B-type yttrium oxide / DFT-r2SCAN / volume: 14 Å³ per atom; vs lab value: Y2O3 (Ia-3): volume 14.81 Å³/atom (diffraction)
YLaTe3 (space group Fddd) / r2SCAN+rVV10 / formation energy: -1.7 eV per atom
CdPtBa (space group Pnma) / DFT-PBE / density: 9.07 g/cm³ / energy above competing phases: -13 meV/atom / cohesive energy: 3.36 eV/atom / states at Fermi level: 0.33 per eV per atom
LiAsO3 (space group C2/c) / r2SCAN+rVV10 / magnetic moment: 0.0 μB per atom
YTeO3F (space group P2_1/m) / r2SCAN+rVV10 / density-of-states mass of the electrons: 1.63 mₑ / electron mass in the lightest direction: 1.01 mₑ / electron mass in the heaviest direction: 3.93 mₑ / electrons' distance to the next band at their edge: 1.87 eV / density-of-states mass of the holes: 5.76 mₑ / hole mass in the lightest direction: 0.83 mₑ
dicesium disulfide (Cs2S2) (space group Immm) / DFT-r2SCAN / density: 3.18 g/cm³ / energy above competing phases: -53 meV/atom / cohesive energy: 2.95 eV/atom; vs lab value: density 3.83 g/cm³
InIrLa3 (space group Pm-3m) / DFT-PBE / volume: 35 Å³ per atom
TiN: the TiN(001) surface with 1 O, 1 Si, 2 Ti and 2 H added, and 1 N removed, structure 05f081 / PBEsol / energy from the start: 0.05 eV
NV (charge state −1, side C ×2) in zinc-blende SiC under an applied strain of (+2, +0.6, 0)% / r2SCAN energies of spin-polarised determinants / zero-spin state above the triplet: 0.035 eV
LiNaO2 (space group P6_3/mmc) / DFT-r2SCAN / formation energy: -1.4 eV per atom
BaTa2O11As2 (space group R32) / DFT-PBEsol / formation energy: -2.3 eV per atom
InAcGe (space group I4_1md) / DFT-r2SCAN / formation energy: -0.7 eV per atom
BaSbO3 (space group Fm-3m) / DFT-HSE06 / calculated band gap: 1.5 eV; vs lab value: smallest direct gap 2.54 eV (breathing-distorted cubic perovskite, powder, 300 K, diffuse reflectance spectroscopy)
Rb6Na2Nb2O9 (space group P-1) / DFT-r2SCAN / formation energy: -2.2 eV per atom
LiKO2 (space group P6_3/mmc) / DFT-r2SCAN / volume: 13 Å³ per atom
rhombohedral molybdenum diboride / DFT-r2SCAN / density: 7.13 g/cm³ / energy above competing phases: -50 meV/atom / cohesive energy: 6.43 eV/atom / states at Fermi level: 0.31 per eV per atom; vs lab value: density 7.12 g/cm³ (rhomb); MoB2 (phase not stated): cohesive energy 446.1 kcal/mol, or 6.448 eV per atom (derived from formation enthalpy at 298 K)
copper zinc silicon selenide (Cu2ZnSiSe4) (space group Pnma) / r2SCAN+rVV10 / magnetic moment: 0.0 μB per atom
CuZn3Po4 (space group P-43m), (111) surface / r2SCAN+rVV10 / surface energy: 0.5 J/m²
HfCaCsF7 (space group Cmcm) / DFT-r2SCAN / magnetic moment: 0.0 μB per atom
PbCa3 (space group Pm-3m), (110) slab / DFT-PBE / work function: 2.1 eV
CrAu2O6 (space group Ccce) / r2SCAN+U / formation energy: -0.7 eV per atom
Ru: the Ru(0001) surface with 1 C, 2 N and 2 H added, structure c2f81f / PBEsol / energy from the start: -0.17 eV
mercurous sulfate (Hg2SO4) (space group P2/c), (102) slab / r2SCAN+rVV10 / semilocal ionisation energy: 7.03 eV / semilocal electron affinity: 4.46 eV
PrMg12 (space group I4/mmm) / DFT-r2SCAN / formation energy: -0.1 eV per atom